## B₂CdO₄ (Cccm), uniaxial strain ε = +1.6% along [100]
r²SCAN results
remark: without LO-TO splitting
highest Γ-point phonon frequency: 1201 cm⁻¹

## CuMnPtSc (F4̄3m)
HISS results
N(E) within ~0.2 eV of EF: 0.411 states/eV per atom
degree of spin polarisation around EF: -1.83 %
polycrystalline shear modulus in the Voigt-Reuss-Hill approximation: 44.71 GPa
modulus of elasticity (Hill average): 119.2 GPa
single-crystal elastic constant C11: 149.8 GPa
single-crystal elastic constant C12: 103.6 GPa

## Al₂AsB₃P₄ (R3m)
DFT-LDA results
remark: doubtful: it includes the strain energy of another functional's geometry
E_f: -0.20 eV/atom

## AgCCa₂Ir (P4/mmm)
GGA-PBEsol results
E_f: -0.26 eV/atom

## Pt (Cmcm)
DFT-LDA results
volume: 14.8 A^3/atom
observed: Pt (Fm-3m): volume 15.08 Å³/atom (diffraction)

## Au₄Pt (I4/m), -1.5% isotropic strain within the (100) plane
EAM (force field) results
remark: without LO-TO splitting
highest Γ-point phonon frequency: 140 cm⁻¹

## B2 MnNi (Pm3̄m), uniaxial strain ε = -1.6% along [110]
HSEsol results
volume: 12.4 A^3/atom
observed: unstrained MnNi (Pm-3m): volume 13.23 Å³/atom (diffraction)

## InN₄Sc₂Y (P4mm)
GGA-PBEsol results
me*: 0.24 mₑ

## Cd₂Mg₃Sr (P6/mmm)
PET-OMat-S (machine-learned potential) results
volume: 26.7 A^3/atom

## MgN₂Zn₂ (P3̄m1), +2% isotropic strain within the (0001) plane
vdW-DF3-opt1 results
computed smallest valence-to-conduction band gap at the same k-point: 0.279 eV

## Al₂In₂P₃Sb (R3m), ε_biax = +2% in the (112̄0) plane, all other strains zero
r²SCAN results
lowest optical phonon frequency at Γ (imaginary shown as negative): 46.99 cm⁻¹

## Ca2ZnAuN (P4/mmm)
SevenNet-l3i5 (machine-learned potential) results
single-crystal elastic constant C44: 30.80 GPa
Hill-averaged Poisson ratio: 0.279
polycrystalline P-wave velocity: 4.097 km s⁻¹
shear sound speed (polycrystalline): 2.267 km s⁻¹
Debye temperature (elastic): 280.4 K

## Al2Ga2SnSb2Te (C2)
r²SCAN results
me*: 0.16 mₑ

## LaIrCu (P-6m2)
GAM results
remark: doubtful: it relaxed to a cell whose proportions differ from the given one's by over 8%; without LO-TO splitting
highest Γ-point phonon frequency: 187 cm⁻¹

## As₂Ba₃H₃Mg₃Sb (R3)
GGA-PBEsol results
computed smallest valence-to-conduction band gap at the same k-point: 1.943 eV

## hexagonal GePd₂ (P6̄2m), ε_biax = -3% in the (0001) plane, all other strains zero
MS-B86bl results
N(E) within ~0.2 eV of EF: 0.196 states/eV per atom
energy relative to the unstrained structure: 39.01 meV per atom
direction-averaged in-plane stress σip (positive for tension): -15.03 GPa

## YAgPb2S4 (P2/m)
GGA-PBEsol results
polycrystalline shear modulus in the Voigt-Reuss-Hill approximation: 26.91 GPa
modulus of elasticity (Hill average): 71.51 GPa
Hill-averaged Poisson ratio: 0.329
polycrystalline P-wave velocity: 3.976 km s⁻¹
shear sound speed (polycrystalline): 2.008 km s⁻¹

## C₂InPTi₄ (P6̄m2)
HSE results
volume: 13.6 A^3/atom

## Hf₂Mg₃ (R3̄m)
SevenNet-l3i5 (machine-learned potential) results
E_f: 0.03 eV/atom

## Cr₂W (Fd3̄m)
GGA-PBEsol results
volume: 12.7 A^3/atom

## Al₂Ru (Pnma)
TASK results
N(E) within ~0.4 eV of EF: 0.335 states/eV per atom

## Ta₃Zr₅ (P4/mmm)
r²SCAN results
volume: 21.0 A^3/atom

## BiLiOSe (P4/nmm)
GGA-PBEsol results
volume: 17.4 A^3/atom

## half-Heusler PdSnZr
PET-OMAD-S (machine-learned potential) results
E_f: -0.83 eV/atom